[HSEsol] LuSr2AsO6 (space group C2/m, No. 12), in the Sr2LuSbO6 lattice: calculated lowest direct bandgap = 4.357 eV
[HSE06+D3] BiSe2 (space group C2/m), -2.4% uniaxial strain along [010]: distance from Bi to its farthest first-shell neighbor = 2.977 Å, strain averaged over the two transverse directions = 0.539 %
[N12] Pb3GeSe4 (space group Pm, No. 6), ordered P1 structure (remark: doubtful: it includes the strain energy of another functional's geometry): E − E(Pm ordering) = -0.035 meV/atom
[MACE-MPA-0 (machine-learned potential)] Rh6Mo7 (space group R-3m, No. 166) (remark: without LO-TO splitting): highest-frequency Γ mode without LO–TO splitting = 250 cm^-1
[PBEsol] VSn (space group P213), on the lattice of VGe: VRH Poisson's ratio = 0.374, longitudinal sound speed in the polycrystalline material = 6.647 km s⁻¹, shear sound speed (polycrystalline) = 2.980 km s⁻¹, Debye temperature from elastic constants = 415.6 K
[LDA] Sr2FeNbO6 (space group C2/m) (remark: not the ground state): net spin moment = 0.4 μ_B/atom
[PBEsol+D3(BJ)] C36H30N4 (space group P-1, No. 2): V/N = 9 Å³ per atom; vs experiment: volume = 10.29 Å³/atom (296 K, diffraction)
[mBEEF] Ba2AlNbO6 (space group Fm-3m) (remark: doubtful: it includes the strain energy of another functional's geometry): E_form = -3.2 eV atom⁻¹